cubic Laves phase YAl₂; r2SCAN; elastic constant C33: 189 GPa; elastic constant C44: 62.9 GPa; elastic constant C66: 62.9 GPa
rhombohedral Bi2Se3 [R-3m]; r2SCANh; elastic constant C33: 22.4 GPa; elastic constant C44: 7.6 GPa; elastic constant C66: 28.2 GPa
rocksalt BaS [Fm3̄m, no. 225]; MS2; elastic constant C33: 99.7 GPa; elastic constant C44: 19.2 GPa; elastic constant C66: 19.2 GPa
NbIr [P4/mmm]; BEEF-vdW; elastic constant C33: 426 GPa; elastic constant C44: 132 GPa; elastic constant C66: 47.0 GPa
orthorhombic CaZrO₃ [Pnma, no. 62]; BLYP; elastic constant C33: 248 GPa; elastic constant C44: 78.1 GPa; elastic constant C66: 85.3 GPa
rocksalt HfN; r2SCAN+D4; elastic constant C33: 621 GPa; elastic constant C44: 127 GPa; elastic constant C66: 127 GPa [experimental value: C44 150 GPa (rock salt)]
tongbaite (Cr₃C₂); rVV10; elastic constant C33: 472 GPa; elastic constant C44: 224 GPa; elastic constant C66: 233 GPa
siderite (FeCO₃); PBE; elastic constant C33: 128 GPa; elastic constant C44: 32.5 GPa; elastic constant C66: 52.8 GPa [experimental value: C33 125 GPa (by Brillouin spectroscopy), C44 41 GPa (by Brillouin spectroscopy), C66 59 GPa (give or take 3, by Brillouin spectroscopy)]
Er [P63/mmc]; revPBE+D3; elastic constant C33: 94.3 GPa; elastic constant C44: 30.7 GPa; elastic constant C66: 31.4 GPa [experimental value: C33 84.7 GPa (single crystal), C44 27.4 GPa (single crystal)]
Tb3Fe5O12 [Ia-3d]; r2SCAN+D3; elastic constant C33: 277 GPa; elastic constant C44: 75.3 GPa; elastic constant C66: 75.3 GPa
skutterudite CeFe₄P₁₂; r2SCANh; elastic constant C33: 376 GPa; elastic constant C44: 144 GPa; elastic constant C66: 144 GPa
cubic spinel Ge₃N₄; LAK; elastic constant C33: 392 GPa; elastic constant C44: 238 GPa; elastic constant C66: 238 GPa